Calculated properties

Within r2SCAN+U, tetragonal K2CuFeF6 (space group I4/mmm, No. 139) (remark: the magnetic order is undecided) is found to have a maximum local magnetic moment of 3.36 μB and a spontaneous magnetization of 0.00 T.

Measurements on Cs2NiMnF6 (R-3m) find a saturation moment per atom of 0.24 μB (12R). Within r²SCAN, rhombohedral Cs2NiMnF6 (space group R-3m, No. 166) is found to have a maximum local magnetic moment of 4.20 μB, a spontaneous magnetization of 0.36 T and an energy of the lowest non-ferromagnetic order relative to the ferromagnetic state of -41 meV per magnetic atom.

Within r2SCAN+U+rVV10, monoclinic MnRuBr5 (space group C2/m, No. 12) is found to have a maximum local magnetic moment of 4.50 μB, a spontaneous magnetization of 0.00 T and an energy of the lowest non-ferromagnetic order relative to the ferromagnetic state of -4 meV per magnetic atom.

monoclinic Mn2Hg15O3 (space group C2/m, No. 12) was studied in r²SCAN, where its maximum local magnetic moment equals 3.39 μB, its spontaneous magnetization equals 0.00 T, its modulus of the electron spin polarization P(EF) equals 0.0 % and its energy of the lowest non-ferromagnetic order relative to the ferromagnetic state equals -25 meV per magnetic atom.

orthorhombic CaMnCo4 (space group Cmmm, No. 65) was studied in r²SCAN, where its maximum local magnetic moment equals 3.72 μB, its spontaneous magnetization equals 1.40 T, its modulus of the electron spin polarization P(EF) equals 45 % and its energy of the lowest non-ferromagnetic order relative to the ferromagnetic state equals 108 meV per magnetic atom.

Within r²SCAN, monoclinic Cu3Mn3O8 (space group C2/m, No. 12) is found to have a maximum local magnetic moment of 2.72 μB, a spontaneous magnetization of 0.66 T, a modulus of the electron spin polarization P(EF) of 100 % and an energy of the lowest non-ferromagnetic order relative to the ferromagnetic state of 13 meV per magnetic atom.

Within r2SCAN+U, Fe2F7 (space group Imma) is found to have a maximum local magnetic moment of 4.10 μB, a spontaneous magnetization of 0.09 T and an energy of the lowest non-ferromagnetic order relative to the ferromagnetic state of -52 meV per magnetic atom.

Within PBE+U, monoclinic Ba2CoSbO6 (space group C2/c, No. 15) is found to have a maximum local magnetic moment of 2.83 μB, a spontaneous magnetization of 0.00 T and an energy of the lowest non-ferromagnetic order relative to the ferromagnetic state of -73 meV per magnetic atom.

EuZnSbH (space group P4/nmm) was studied in r²SCAN, where its maximum local magnetic moment equals 6.66 μB, its spontaneous magnetization equals 1.01 T, its modulus of the electron spin polarization P(EF) equals 81 % and its energy of the lowest non-ferromagnetic order relative to the ferromagnetic state equals 6 meV per magnetic atom.

Within r²SCAN, triclinic MnVO3(AsO4) (space group P1, No. 1) is found to have a maximum local magnetic moment of 2.42 μB, a spontaneous magnetization of 0.00 T and an energy of the lowest non-ferromagnetic order relative to the ferromagnetic state of -7 meV per magnetic atom.

Cs6V2Cl5F7 (space group P4/mmm) was studied in r2SCAN+U (remark: the magnetic order is undecided), where its maximum local magnetic moment equals 1.50 μB and its spontaneous magnetization equals 0.09 T.

Within r²SCAN, rhombohedral ordered UAs0.5P0.5 (space group R-3m, No. 166) is found to have a maximum local magnetic moment of 2.29 μB, a spontaneous magnetization of 0.00 T, a modulus of the electron spin polarization P(EF) of 0.0 % and an energy of the lowest non-ferromagnetic order relative to the ferromagnetic state of -10 meV per magnetic atom.

monoclinic KMoCl3 (space group C2/m, No. 12) was studied in r2SCAN+U+rVV10, where its maximum local magnetic moment equals 2.77 μB and its spontaneous magnetization equals 0.00 T.

Within HSE06, monoclinic Nd2FeAlO6 (space group P21/c, No. 14) (remark: 4f moments left out) is found to have a maximum local magnetic moment of 4.03 μB, a spontaneous magnetization of 0.00 T and an energy of the lowest non-ferromagnetic order relative to the ferromagnetic state of -8 meV per magnetic atom.

Within r2SCAN+rVV10, monoclinic CsFeSeS (space group C2/m, No. 12) is found to have a maximum local magnetic moment of 3.26 μB and a spontaneous magnetization of 0.00 T.

Cs2MnVF6 (space group Fm-3m) was studied in r²SCAN, where its maximum local magnetic moment equals 4.28 μB, its spontaneous magnetization equals 0.15 T and its energy of the lowest non-ferromagnetic order relative to the ferromagnetic state equals -6 meV per magnetic atom.

orthorhombic FeAl3O6 (space group Pna21, No. 33) was studied in r2SCAN+U, where its maximum local magnetic moment equals 3.89 μB, its spontaneous magnetization equals 0.00 T and its energy of the lowest non-ferromagnetic order relative to the ferromagnetic state equals -4 meV per magnetic atom.

As measured, LiMnO2 (Pmmn) has an ordered moment of 3.69 μB (for Mn, at 11 K, by neutron diffraction, on a powder). Within r2SCAN+U+rVV10, monoclinic lithium manganese dioxide (space group Cm, No. 8) is found to have a maximum local magnetic moment of 3.29 μB, a spontaneous magnetization of 0.00 T and an energy of the lowest non-ferromagnetic order relative to the ferromagnetic state of -59 meV per magnetic atom.

K2LaIrO6 (space group Fm-3m) was studied in r²SCAN, where its maximum local magnetic moment equals 0.69 μB, its spontaneous magnetization equals 0.00 T, its modulus of the electron spin polarization P(EF) equals 0.0 % and its energy of the lowest non-ferromagnetic order relative to the ferromagnetic state equals -20.7 meV per magnetic atom.

rhombohedral Y8Ge3I8 (space group R-3m, No. 166) was studied in r2SCAN+rVV10 (remark: the magnetic order is undecided), where its maximum local magnetic moment equals 0.05 μB, its spontaneous magnetization equals 0.02 T, its modulus of the electron spin polarization P(EF) equals 34 % and its energy of the lowest non-ferromagnetic order relative to the ferromagnetic state equals 1 meV per magnetic atom.

Within r2SCAN+rVV10, Cs2GdGaSe4 (space group Fddd) is found to have a maximum local magnetic moment of 6.99 μB, a spontaneous magnetization of 0.19 T and an energy of the lowest non-ferromagnetic order relative to the ferromagnetic state of 0.0 meV per magnetic atom.

Within r²SCAN, orthorhombic vanadium(II) iodide (space group Pnma, No. 62) is found to have a maximum local magnetic moment of 2.69 μB, a spontaneous magnetization of 0.36 T and an energy of the lowest non-ferromagnetic order relative to the ferromagnetic state of 3 meV per magnetic atom.

Within r²SCAN, rhombohedral LaNi8 (space group R-3m, No. 166) is found to have a maximum local magnetic moment of 0.93 μB, a spontaneous magnetization of 0.41 T, a modulus of the electron spin polarization P(EF) of 64 % and an energy of the lowest non-ferromagnetic order relative to the ferromagnetic state of 18 meV per magnetic atom.

tetragonal EuInN (space group P4/nmm, No. 129) was studied in r²SCAN, where its maximum local magnetic moment equals 6.45 μB, its spontaneous magnetization equals 1.35 T, its modulus of the electron spin polarization P(EF) equals 84 % and its energy of the lowest non-ferromagnetic order relative to the ferromagnetic state equals 4 meV per magnetic atom.

Within r²SCAN, CsRu(AsO4)2 (space group C2/m) is found to have a maximum local magnetic moment of 1.51 μB, a spontaneous magnetization of 0.00 T and an energy of the lowest non-ferromagnetic order relative to the ferromagnetic state of -52.6 meV per magnetic atom.

Within r²SCAN, tetragonal KFe2N2 (space group I4/mmm, No. 139) (remark: the magnetic order is undecided) is found to have a maximum local magnetic moment of 2.22 μB, a spontaneous magnetization of 0.00 T, a modulus of the electron spin polarization P(EF) of 0.0 % and an energy of the lowest non-ferromagnetic order relative to the ferromagnetic state of -1.3 meV per magnetic atom.

Sr2FeNbO6 (space group P4/mbm) was studied in r2SCAN+U, where its maximum local magnetic moment equals 3.90 μB, its spontaneous magnetization equals 0.00 T and its energy of the lowest non-ferromagnetic order relative to the ferromagnetic state equals -220 meV per magnetic atom.

Within r2SCANh, monoclinic CuMnO(PO4) (space group C2/c, No. 15) is found to have a maximum local magnetic moment of 3.34 μB, a spontaneous magnetization of 0.41 T and an energy of the lowest non-ferromagnetic order relative to the ferromagnetic state of -17 meV per magnetic atom.

Within PBE, monoclinic CeCrTaO6 (space group Cm, No. 8) is found to have a maximum local magnetic moment of 2.14 μB, a spontaneous magnetization of 0.29 T and an energy of the lowest non-ferromagnetic order relative to the ferromagnetic state of 3 meV per magnetic atom.

NiCo2ReO6 (space group R3) was studied in r2SCAN+U, where its maximum local magnetic moment equals 2.55 μB, its spontaneous magnetization equals 0.34 T, its modulus of the electron spin polarization P(EF) equals 100 % and its energy of the lowest non-ferromagnetic order relative to the ferromagnetic state equals -14 meV per magnetic atom.

trigonal RbCrTe2 (space group P-3m1, No. 164) was studied in r2SCAN+rVV10 (remark: the magnetic order is undecided), where its maximum local magnetic moment equals 3.24 μB, its spontaneous magnetization equals 0.00 T and its energy of the lowest non-ferromagnetic order relative to the ferromagnetic state equals -1 meV per magnetic atom.

Within r²SCAN, monoclinic Li2Fe2OSe3 (space group C2, No. 5) is found to have a maximum local magnetic moment of 3.27 μB, a spontaneous magnetization of 0.00 T and an energy of the lowest non-ferromagnetic order relative to the ferromagnetic state of -432.1 meV per magnetic atom.